DFT results

MgGa2HfO6 (space group R3), +1.5% uniaxial strain along [0001]
functional: HSE06 hybrid DFT
lattice parameter a: 5.112 angstrom
cell length c: 14.00 angstrom
theoretical density: 6.893 g/cc
mean nearest-neighbour (NN) spacing: 1.948 angstrom
shortest bond length from Mg to its first coordination sphere: 2.062 angstrom
maximum first-shell Mg–neighbour separation r<sub>max</sub>: 2.141 angstrom

AlBN2 (space group C2/m)
functional: r2SCAN+rVV10
lattice parameter a: 13.40 angstrom
unit-cell parameter b: 2.745 angstrom
cell length c: 4.985 angstrom
theoretical density: 2.504 g/cc
mean nearest-neighbour (NN) spacing: 1.531 angstrom
interaxial angle β in the conventional cell: 107.9 degrees

Cr<sub>2</sub>TaMoC<sub>4</sub> (space group Pmm2), +0.75% [010] uniaxial strain
functional: r2SCAN meta-GGA
lattice parameter a: 2.856 angstrom
unit-cell parameter b: 5.488 angstrom
cell length c: 4.953 angstrom
theoretical density: 9.175 g/cc
mean nearest-neighbour (NN) spacing: 2.095 angstrom
shortest bond length from Ta to its first coordination sphere: 2.221 angstrom

Nb3Sb2 (space group R-3m)
functional: r2SCAN meta-GGA
lattice parameter a: 5.850 angstrom
cell length c: 21.67 angstrom
theoretical density: 8.104 g/cc
mean nearest-neighbour (NN) spacing: 2.874 angstrom
shortest bond length from Sb to its first coordination sphere: 2.878 angstrom
maximum first-shell Sb–neighbour separation r<sub>max</sub>: 3.001 angstrom

W2MoS6, sheet
functional: r2SCAN meta-GGA
lattice parameter a: 5.515 angstrom
mean nearest-neighbour (NN) spacing: 2.408 angstrom
thickness between the outermost atoms: 3.113 angstrom

BaMgZnGa2 (space group F222)
functional: r2SCAN meta-GGA
lattice parameter a: 6.502 angstrom
unit-cell parameter b: 11.17 angstrom
cell length c: 19.54 angstrom
theoretical density: 5.145 g/cc
mean nearest-neighbour (NN) spacing: 2.824 angstrom

L12 Ni<sub>3</sub>Sn
functional: r2SCAN meta-GGA
lattice parameter a: 3.691 angstrom
theoretical density: 9.731 g/cc
mean nearest-neighbour (NN) spacing: 2.610 angstrom
shortest bond length from Ni to its first coordination sphere: 2.610 angstrom
maximum first-shell Ni–neighbour separation r<sub>max</sub>: 2.610 angstrom
observed: a = 3.735 Å (diffraction)

Sc3Co2Ag3 (space group P-62m)
functional: r2SCAN meta-GGA
lattice parameter a: 7.038 angstrom
cell length c: 3.173 angstrom
theoretical density: 7.030 g/cc
mean nearest-neighbour (NN) spacing: 2.690 angstrom

RbVBr<sub>3</sub> (space group P6<sub>3</sub>/mmc), +1.5% [1-100] uniaxial strain
functional: r2SCAN meta-GGA
lattice parameter a: 7.530 angstrom
cell length c: 6.441 angstrom
theoretical density: 3.987 g/cc
mean nearest-neighbour (NN) spacing: 2.859 angstrom
shortest bond length from V to its first coordination sphere: 2.644 angstrom
maximum first-shell V–neighbour separation r<sub>max</sub>: 2.649 angstrom
observed: unstrained RbVBr3 (P63/mmc): a = 7.408, c = 6.28 Å (diffraction)

β-PbO2 (space group P42/mnm), +2% biaxial strain in the (001) plane
functional: r2SCAN meta-GGA
lattice parameter a: 5.093 angstrom
cell length c: 3.358 angstrom
theoretical density: 9.121 g/cc
mean nearest-neighbour (NN) spacing: 2.176 angstrom
shortest bond length from Pb to its first coordination sphere: 2.176 angstrom
maximum first-shell Pb–neighbour separation r<sub>max</sub>: 2.216 angstrom
observed: unstrained PbO2 (plattnerite, P42/mnm): a = 4.931, c = 3.367 Å, density 9.64 g/cm³

Sc2VAlO6 (space group R3)
functional: r2SCAN meta-GGA
lattice parameter a: 5.141 angstrom
cell length c: 13.54 angstrom
theoretical density: 4.241 g/cc
mean nearest-neighbour (NN) spacing: 1.955 angstrom

VSiC<sub>2</sub> (space group P3m1)
functional: r2SCAN meta-GGA
lattice parameter a: 3.113 angstrom
cell length c: 15.59 angstrom
theoretical density: 3.925 g/cc
mean nearest-neighbour (NN) spacing: 1.901 angstrom
shortest bond length from V to its first coordination sphere: 1.906 angstrom
maximum first-shell V–neighbour separation r<sub>max</sub>: 2.038 angstrom

Pd<sub>3</sub>Cu<sub>3</sub>Au<sub>2</sub> (space group Cmmm)
functional: r2SCAN meta-GGA
lattice parameter a: 7.458 angstrom
unit-cell parameter b: 7.843 angstrom
cell length c: 3.940 angstrom
theoretical density: 13.03 g/cc
mean nearest-neighbour (NN) spacing: 2.663 angstrom
shortest bond length from Cu to its first coordination sphere: 2.618 angstrom

ZrNb<sub>4</sub> (space group C2/m)
functional: r2SCAN meta-GGA
lattice parameter a: 13.96 angstrom
unit-cell parameter b: 4.657 angstrom
cell length c: 2.933 angstrom
theoretical density: 8.132 g/cc
mean nearest-neighbour (NN) spacing: 2.854 angstrom
interaxial angle β in the conventional cell: 97.69 degrees

Rh<sub>4</sub>NiCu<sub>5</sub> (space group P3m1), (0001) in-plane biaxial strain of +1%
functional: GGA-PBEsol
lattice parameter a: 2.633 angstrom
cell length c: 20.85 angstrom
theoretical density: 10.46 g/cc
mean nearest-neighbour (NN) spacing: 2.553 angstrom
shortest bond length from Rh to its first coordination sphere: 2.532 angstrom
maximum first-shell Rh–neighbour separation r<sub>max</sub>: 2.649 angstrom

SrS<sub>3</sub> (space group Aea2), (001) in-plane biaxial strain of +2.4%
functional: HSE06 hybrid DFT
lattice parameter a: 7.154 angstrom
unit-cell parameter b: 8.271 angstrom
cell length c: 7.056 angstrom
theoretical density: 2.924 g/cc
mean nearest-neighbour (NN) spacing: 2.306 angstrom
shortest bond length from Sr to its first coordination sphere: 3.050 angstrom

BaSrCaRuO<sub>6</sub> (space group F-43m)
functional: r2SCAN meta-GGA
remark: not the ground state
lattice parameter a: 8.272 angstrom
theoretical density: 5.423 g/cc
mean nearest-neighbour (NN) spacing: 2.143 angstrom

AlB<sub>5</sub>N<sub>5</sub>P (space group P-6m2)
functional: r2SCAN+rVV10
lattice parameter a: 2.898 angstrom
cell length c: 20.30 angstrom
theoretical density: 2.049 g/cc
mean nearest-neighbour (NN) spacing: 1.673 angstrom

Pd<sub>4</sub>CuIn (space group C2/m)
functional: r2SCAN meta-GGA
lattice parameter a: 8.895 angstrom
unit-cell parameter b: 3.830 angstrom
cell length c: 5.655 angstrom
theoretical density: 10.99 g/cc
mean nearest-neighbour (NN) spacing: 2.726 angstrom
interaxial angle β in the conventional cell: 108.7 degrees

TaFe<sub>6</sub>Ga (space group P4/mmm), -3% [001] uniaxial strain
functional: GGA-PBEsol
lattice parameter a: 3.594 angstrom
cell length c: 7.364 angstrom
theoretical density: 10.23 g/cc
mean nearest-neighbour (NN) spacing: 2.516 angstrom
shortest bond length from Ta to its first coordination sphere: 2.541 angstrom
maximum first-shell Ta–neighbour separation r<sub>max</sub>: 2.639 angstrom

Ca<sub>3</sub>Ta<sub>2</sub>O<sub>3</sub>S<sub>4</sub> (space group P6<sub>3</sub>)
functional: GGA-PBEsol
lattice parameter a: 9.544 angstrom
cell length c: 5.508 angstrom
theoretical density: 5.032 g/cc
mean nearest-neighbour (NN) spacing: 2.223 angstrom

Ga<sub>2</sub>In<sub>2</sub>B<sub>2</sub>AsSb<sub>5</sub> (space group Pmm2)
functional: r2SCAN meta-GGA
lattice parameter a: 4.133 angstrom
unit-cell parameter b: 12.43 angstrom
cell length c: 6.020 angstrom
theoretical density: 5.769 g/cc
mean nearest-neighbour (NN) spacing: 2.425 angstrom
shortest bond length from Ga to its first coordination sphere: 2.437 angstrom

Mn3AsCl2Br (space group Pm), -1.5% biaxial strain in the (010) plane
functional: GGA-PBEsol
lattice parameter a: 6.605 angstrom
unit-cell parameter b: 3.907 angstrom
cell length c: 7.281 angstrom
theoretical density: 3.451 g/cc
mean nearest-neighbour (NN) spacing: 2.418 angstrom
shortest bond length from As to its first coordination sphere: 2.441 angstrom

Pb<sub>2</sub>SiGe<sub>2</sub> (space group Cm), +2% [100] uniaxial strain
functional: r2SCAN meta-GGA
lattice parameter a: 23.12 angstrom
unit-cell parameter b: 4.221 angstrom
cell length c: 6.176 angstrom
theoretical density: 6.726 g/cc
mean nearest-neighbour (NN) spacing: 2.552 angstrom
shortest bond length from Ge to its first coordination sphere: 2.420 angstrom

Np<sub>2</sub>Pd<sub>2</sub>In (space group P4/mbm)
functional: GGA-PBEsol
remark: not the ground state
lattice parameter a: 7.502 angstrom
cell length c: 3.776 angstrom
theoretical density: 12.53 g/cc
mean nearest-neighbour (NN) spacing: 2.835 angstrom

ReF<sub>6</sub> (space group R-3), 2 GPa
functional: r2SCAN+D3(BJ)
lattice parameter a: 4.835 angstrom
cell length c: 13.03 angstrom
theoretical density: 5.672 g/cc
mean nearest-neighbour (NN) spacing: 1.835 angstrom
shortest bond length from Re to its first coordination sphere: 1.835 angstrom
maximum first-shell Re–neighbour separation r<sub>max</sub>: 1.835 angstrom
observed: ReF6 (phase not stated) at ambient pressure: density 4.06 g/cm³ (single crystal)

MnBi2Ta2O9 (space group Cmc21)
functional: PBE+U
lattice parameter a: 25.39 angstrom
unit-cell parameter b: 5.393 angstrom
cell length c: 5.492 angstrom

ordered Ta<sub>1.5</sub>Nb<sub>0.5</sub>O<sub>3</sub> (space group P-1), +1.2% [100] uniaxial strain
functional: r2SCAN meta-GGA
lattice parameter a: 6.795 angstrom
unit-cell parameter b: 6.716 angstrom
cell length c: 6.728 angstrom
theoretical density: 8.824 g/cc
mean nearest-neighbour (NN) spacing: 2.024 angstrom
shortest bond length from Nb to its first coordination sphere: 2.102 angstrom

TaW<sub>3</sub>S<sub>5</sub>Se<sub>3</sub> (space group Cm), (100) in-plane biaxial strain of -1%
functional: r2SCAN+D3(BJ)
lattice parameter a: 25.79 angstrom
unit-cell parameter b: 3.227 angstrom
cell length c: 5.589 angstrom
theoretical density: 8.253 g/cc
mean nearest-neighbour (NN) spacing: 2.435 angstrom
shortest bond length from S to its first coordination sphere: 2.398 angstrom

HfNbS3Te (space group P3m1), +0.75% uniaxial strain along [1-100]
functional: r2SCAN+rVV10
lattice parameter a: 3.589 angstrom
cell length c: 12.27 angstrom
theoretical density: 6.033 g/cc
mean nearest-neighbour (NN) spacing: 2.565 angstrom
shortest bond length from Hf to its first coordination sphere: 2.488 angstrom
maximum first-shell Hf–neighbour separation r<sub>max</sub>: 2.490 angstrom

Co<sub>6</sub>PtPd (space group P4/mmm), +1.2% [110] uniaxial strain
functional: GGA-PBEsol
lattice parameter a: 3.622 angstrom
cell length c: 7.137 angstrom
theoretical density: 11.62 g/cc
mean nearest-neighbour (NN) spacing: 2.539 angstrom
shortest bond length from Pt to its first coordination sphere: 2.546 angstrom
maximum first-shell Pt–neighbour separation r<sub>max</sub>: 2.576 angstrom

Ru2AgCu4 (space group R3m), +2.25% biaxial strain in the (0001) plane
functional: r2SCAN meta-GGA
lattice parameter a: 2.702 angstrom
cell length c: 44.67 angstrom
theoretical density: 9.954 g/cc
mean nearest-neighbour (NN) spacing: 2.569 angstrom
shortest bond length from Ru to its first coordination sphere: 2.603 angstrom
maximum first-shell Ru–neighbour separation r<sub>max</sub>: 2.880 angstrom